Task: estimate the r²SCAN shifted to the HSE06 gap result for Li8As2Se (Immm).
Answer: refractive index at 589 nm (along a) 2.68, refractive index at 589 nm (along b) 2.81 and refractive index at 589 nm (along c) 2.74

Task: estimate the r²SCAN shifted to the HSE06 gap+SOC result for BiSnO2F (P21/m).
Answer: refractive index at 589 nm (at 9° from c) 2.38, refractive index at 589 nm (along b) 2.45 and refractive index at 589 nm (nearly perpendicular to the bc plane) 2.53

Q: What does r²SCAN+rVV10 shifted to the HSE06 gap give for Rb2Mg2BiSb (P4mm)?
A: The refractive index at 589 nm (across c) is 3.41 and the refractive index at 589 nm (along c) is 3.35.

Task: estimate the r²SCAN shifted to the HSE06 gap result for MgSO3 (Pnma).
Answer: refractive index at 589 nm (along a) 1.71, refractive index at 589 nm (along b) 1.70 and refractive index at 589 nm (along c) 1.63

Task: estimate the r²SCAN shifted to the HSE06 gap+SOC result for LaBi2O4At (P4/mmm).
Answer: refractive index at 589 nm (across c) 2.72 and refractive index at 589 nm (along c) 2.76

Task: estimate the r²SCAN+U+rVV10 shifted to the HSE06 gap result for RbCoSeCl6 (P1).
Answer: refractive index at 589 nm (at 44° from b) 2.08, refractive index at 589 nm (at 43° from a) 2.13 and refractive index at 589 nm (at 51° from c) 3.69

Q: What does r²SCAN shifted to the HSE06 gap+SOC give for LaBiO2Br2 (P4mm)?
A: The refractive index at 589 nm (across c) is 2.51 and the refractive index at 589 nm (along c) is 2.34.

Q: What does r²SCAN+rVV10 shifted to the HSE06 gap give for YInGeS4 (P21)?
A: The refractive index at 589 nm (along b) is 2.70, the refractive index at 589 nm (nearly perpendicular to the bc plane) is 2.75 and the refractive index at 589 nm (at 8° from c) is 2.93.

Q: What does r²SCAN shifted to the HSE06 gap give for LaAlO3 (LAO) (Cmcm)?
A: The refractive index at 589 nm (along a) is 1.81, the refractive index at 589 nm (along b) is 1.81 and the refractive index at 589 nm (along c) is 1.80.
In experiments on LaAlO3 (R-3c), the refractive index is 2 (at 1240 nm, spectroscopic ellipsometry) and the refractive index is 2 (single crystal, at 611 nm).

Q: What does r²SCAN shifted to the HSE06 gap give for Tl3BiF6 (C2/m)?
A: The refractive index at 589 nm (at 14° from c) is 1.86, the refractive index at 589 nm (along b) is 1.88 and the refractive index at 589 nm (at 49° from a) is 1.88.

Task: estimate the r²SCAN shifted to the HSE06 gap+SOC result for Li8PoO6 (R-3).
Answer: refractive index at 589 nm (across c) 2.00 and refractive index at 589 nm (along c) 2.05

Task: estimate the r²SCAN+U+rVV10 shifted to the HSE06 gap result for MnIn5Br8 (R3m).
Answer: refractive index at 589 nm (across c) 1.89 and refractive index at 589 nm (along c) 2.22

Q: What does r²SCAN+rVV10 shifted to the HSE06 gap give for C2H8Br2N2Zn (Ima2)?
A: The refractive index at 589 nm (along a) is 1.73, the refractive index at 589 nm (along b) is 1.79 and the refractive index at 589 nm (along c) is 1.76.

Task: estimate the r²SCAN+rVV10 shifted to the HSE06 gap result for C4H14Br4N2Sn (P21/c).
Answer: refractive index at 589 nm (at 34° from c) 1.77, refractive index at 589 nm (along b) 1.81 and refractive index at 589 nm (at 29° from a) 1.81

Q: What does r²SCAN shifted to the HSE06 gap give for Sr2ScAlO5 (Ima2)?
A: The refractive index at 589 nm (along a) is 1.81, the refractive index at 589 nm (along b) is 1.87 and the refractive index at 589 nm (along c) is 1.86.

Q: What does r²SCAN+U+rVV10 shifted to the HSE06 gap give for V3OF11 (Pc)?
A: The refractive index at 589 nm (along c) is 1.74, the refractive index at 589 nm (along b) is 1.74 and the refractive index at 589 nm (perpendicular to the bc plane) is 1.89.

Task: estimate the r²SCAN shifted to the HSE06 gap result for Bi(IO3)3 (P21/c).
Answer: refractive index at 589 nm (along b) 2.13, refractive index at 589 nm (at 10° from c) 2.16 and refractive index at 589 nm (at 35° from a) 2.25

Q: What does r²SCAN shifted to the HSE06 gap give for IrAsP (P21/c)?
A: The refractive index at 589 nm (along b) is 4.39, the refractive index at 589 nm (at 21° from c) is 4.68 and the refractive index at 589 nm (at 44° from a) is 4.98.

Q: What does r²SCAN shifted to the HSE06 gap give for černýite (copper cadmium tin sulfide)?
A: The refractive index at 589 nm (across c) is 2.99 and the refractive index at 589 nm (along c) is 3.11.

Q: What does r²SCAN+rVV10 shifted to the HSE06 gap give for Pu3TeCl7 (P3m1)?
A: The refractive index at 589 nm (across c) is 2.03 and the refractive index at 589 nm (along c) is 1.82.

Task: estimate the r²SCAN shifted to the HSE06 gap result for La3InO6 (Cmc21).
Answer: refractive index at 589 nm (along a) 2.01, refractive index at 589 nm (along b) 2.02 and refractive index at 589 nm (along c) 2.06

Q: What does r²SCAN shifted to the HSE06 gap+SOC give for Ba3Bi2Se6 (C2/m)?
A: The refractive index at 589 nm (at 24° from c) is 3.53, the refractive index at 589 nm (at 27° from a) is 3.70 and the refractive index at 589 nm (along b) is 4.11.

Task: estimate the r²SCAN shifted to the HSE06 gap result for AlAsO4 (Cmcm).
Answer: refractive index at 589 nm (along a) 1.77, refractive index at 589 nm (along b) 1.77 and refractive index at 589 nm (along c) 1.79
Experimentally, AlAsO4 (alarsite, P3121) has a refractive index of 1.596 (at 589 nm, in the basal plane). Experimentally, AlAsO4 (alloy, P42/mnm) has a refractive index of 1.95 (at 589 nm, along c).

Q: What does r²SCAN shifted to the HSE06 gap give for BaAg2TiO4 (I222)?
A: The refractive index at 589 nm (along a) is 2.16, the refractive index at 589 nm (along b) is 2.19 and the refractive index at 589 nm (along c) is 2.18.